When As2Ga4NP [Pmm2] is calculated with PBE+D3(BJ), the cell volume per atom is 21.4 Å3/atom.
We ran LAK on O6TiZn2Zr [R-3] (R-3 configuration, 100% heteroatomic pairs) (remark: doubtful: it includes the strain energy of another functional's geometry) and found that its total-energy difference E − E(ordered R3) is 5.993 meV/atom.
Measurements on ZrGeO4 (I41/a) find a highest zone-centre phonon of 802 cm⁻¹ (powder, Raman spectroscopy). We ran MACE-MPA-0 (machine-learned potential) on zirconium germanate [Cmmm] (remark: without LO-TO splitting) and found that its highest Γ-point phonon frequency is 742 cm-1.
We ran PBE+U on Ca2Mn2O7Si [P2_1] and found that its largest atomic spin magnetic moment is 3.810 μ_B.
When NaNbSe2 [P6_3/mmc] (-2.4% biaxial strain parallel to (0001)) is calculated with PBEsol, the lowest q = 0 optical phonon frequency ν_opt (minus sign if imaginary) is 39.24 cm-1.
We ran HSE06@PBE on strontium zirconium oxide [P4mm] and found that its calculated electronic band gap is 5.24 eV.
We ran PET-OMat-S (machine-learned potential) on Al2LaLuO6 [I-42m] and found that its lowest q = 0 optical phonon frequency ν_opt (minus sign if imaginary) is -161.6 cm-1.
Experiment gives Ti (Im-3m) a volume of 17.68 Å³/atom (298 K, diffraction). When β-titanium is calculated with PBEsol, the cell volume per atom is 16.5 Å3/atom.
When hexagonal HgO [P3121] is calculated with HSE06, the calculated minimum direct energy gap is 2.416 eV.
We ran PBE+D3(BJ) on Pb2ZrGeO6 [I4mm] (Amm2 order with 100% unlike pairs) and found that its cell volume per atom is 12.8 Å3/atom.
We ran PBEsol on Y3In4AlN8 [C222] (+3% uniaxial strain along [100]) and found that its calculated minimum direct energy gap is 0.967 eV.
We ran PBE on ordered Ge1.5Si1.5N4 [Pm] and found that its calculated electronic band gap is 3.08 eV.
When AsBInSb [Pmm2] (pressure: 3 GPa) is calculated with r2SCAN, the largest In–ligand distance in the first coordination shell is 2.866 Å and the (V − V0)/V0 is -4.285 %.
We ran PBE on O6Si2Ti [C222] (pressure: 12 GPa) and found that its cell volume per atom is 14.5 Å3/atom.
We ran HSE06@PBE on BiBr6Cs2Tl [Fm-3m] (-2.4% biaxial strain parallel to (001)) and found that its calculated electronic band gap is 1.90 eV.
We ran PBEsol on BGaOSi [P3m1] (pressure: 10 GPa) and found that its length of lattice vector a is 3.241 Å, its lattice parameter c is 5.336 Å, its theoretical density is 4.264 g/cm³, its average nearest-neighbor distance is 1.794 Å and its ⟨d⟩ from the Si site to its 3 NNs is 1.978 Å.
We ran TPSS on N6Nb2Ti3Zr [P4/mmm] and found that its calculated electronic band gap is 0.00 eV.
When HfMg4N4 [P-43m] is calculated with PBEsol, the CBM effective mass is 0.34 m_e.
In the lab, AlN (P63mc) shows a C33 of 395 GPa (wurtzite), a C44 of 118 GPa, a Poisson's ratio of 0.24 (ceramic, substrate material), a Knoop hardness of 1200 kgf/mm² (wurtzite, 300 K), a longitudinal speed of sound of 10400 m/s (single crystal, thickness extensional mode) and a transverse speed of sound of 6.4 km/s (from the single-crystal elastic constants). When w-aluminum nitride is calculated with LDA, the C33 is 368.8 GPa, the C44 is 119.3 GPa, the Poisson's ratio (Voigt–Reuss–Hill average) is 0.240, the Vickers hardness predicted by an empirical model is 19.32 GPa, the longitudinal sound velocity vl (polycrystalline) is 10.56 km s⁻¹ and the transverse acoustic velocity vT in polycrystalline form is 6.177 km s⁻¹.
We ran PBE on BaHf3O6 [P4/mmm] and found that its density of states within about 0.2 eV of the Fermi energy is 0.498 states/eV per atom.
We ran rev-vdW-DF2 on CdBi2Sb2Te7 [P3m1] and found that its cell volume per atom is 32.7 Å3/atom.
We ran PBE on GeNi2Pd2Si [P-6] (applied [0001]–[1-100] shear of +3.6%) and found that its calculated electronic band gap is 0.00 eV.
Measurements on Rh (Fm-3m) find a volume of 13.75 Å³/atom (diffraction). When fcc metallic rhodium is calculated with optB88-vdW, the cell volume per atom is 14.2 Å3/atom.
In the lab, InN (wurtzite, P63mc) shows a Debye temperature of 660 K (calorimetric, calorimetry). When InN [F-43m] is calculated with LDA, the transverse acoustic velocity vT in polycrystalline form is 2.678 km s⁻¹ and the Debye temperature from elastic constants is 360.1 K.
As measured, unstrained Ag2SO4 (Fddd) has a volume of 13.40 Å³/atom (diffraction). We ran PBEsol on thenardite-type silver(I) sulfate (-1% biaxial strain parallel to (100)) and found that its cell volume per atom is 13.4 Å3/atom.
When SnSi2O6 [C2] is calculated with PBEsol (remark: doubtful: it includes the strain energy of another functional's geometry), the enthalpy of formation is -2.29 eV/atom.
We ran SevenNet-0 (machine-learned potential) on SrSnZr2O6 [P4/mmm] and found that its cell volume per atom is 14.7 Å3/atom.
We ran r2SCAN on ordered In0.75Al0.25As [R3m] and found that its calculated electronic band gap is 0.30 eV.
Measurements on Mg0.5Zn0.5O (alloy, P63mc) find a band gap of 4.5 eV (film). When ordered Mg0.5Zn0.5O [P3m1] (-4.5% biaxial strain parallel to (0001)) is calculated with HSE06@PBE, the calculated electronic band gap is 3.59 eV.
We ran PBE on rhombohedral BaTiO3 [R3m] (-3% biaxial strain in the (0001) plane) (remark: doubtful: the result may have an error that comes from the set-up or the analysis) and found that its hole effective mass mh* harmonically averaged over directions is 1.311 m_e.
We ran PBE on CNNbV [P3m1] and found that its density of states within about 0.2 eV of the Fermi energy is 0.645 states/eV per atom and its mean magnitude of the group velocity on the Fermi surface is 2.811 10⁵ m/s.
We ran PBEsol on Ni3GeSi2 [P21/m] (+2% biaxial strain in the (001) plane, other dimensions held) and found that its density of states within about 0.4 eV of the Fermi energy is 0.320 states/eV per atom, its elastic strain energy is 10.94 meV/atom and its average of the two in-plane principal stresses (tension taken as positive) is 7.055 GPa.